MoCoTeO6 [#18] by r2SCAN+U+rVV10 => largest atom-resolved magnetic moment 2.61 μ_B, magnetic polarization J 0.00 T, energy of the lowest non-ferromagnetic order relative to the ferromagnetic state -12 meV per magnetic atom [measured: ordered moment 3.13 μB (for Co, 10 K, powder neutron diffraction)]
UMnNiO6 [#149] by r2SCAN+U => largest atom-resolved magnetic moment 2.71 μ_B, magnetic polarization J 0.00 T, energy of the lowest non-ferromagnetic order relative to the ferromagnetic state -3.9 meV per magnetic atom
Co5Ca [#191] by r2SCAN => volume 14.0 Å3/atom
Gd2NBr2 [#156] by r2SCAN+rVV10 => formation energy from the elements -1.94 eV per atom
HgV2O6 (mercury(II) metavanadate) [#12] by DD-r2SCANH with spin-orbit coupling => calculated energy gap 4.36 eV
Ga3K2Te4 [#166] by r2SCAN+rVV10 => net magnetic moment μ 0.00 Bohr magnetons per atom
Ga2Li4GeAs2 [#119] by r2SCAN => formation energy from the elements -0.58 eV per atom
delta-AlO2H [#58] by PBE => net magnetic moment μ 0.00 Bohr magnetons per atom
La3LuGe3 [R3c] by r2SCAN => formation energy from the elements -0.93 eV per atom
SnLiF3 [#160] by DD-r2SCANH with spin-orbit coupling => offset of the lowest direct gap above the band gap computed with DD-r²SCANH 0.32 eV
chalcostibite copper antimony disulfide by HSE06 => calculated minimum direct energy gap 1.72 eV, calculated Eg (with SOC) 1.65 eV, volumetric mass density 4.92 g/cm3, energy relative to competing phases -22 meV atom⁻¹ [measured: smallest direct gap 1.6 eV (300 K, optical absorption), band gap 1.5 eV (direct, p-type), density 4.95 g/cm³ (chalcostibite, natural mineral)]
Au2NaAsP2 [#15] by r2SCAN+rVV10 => modulus of rigidity (G) 22.5 GPa, Young's modulus of elasticity 60.1 GPa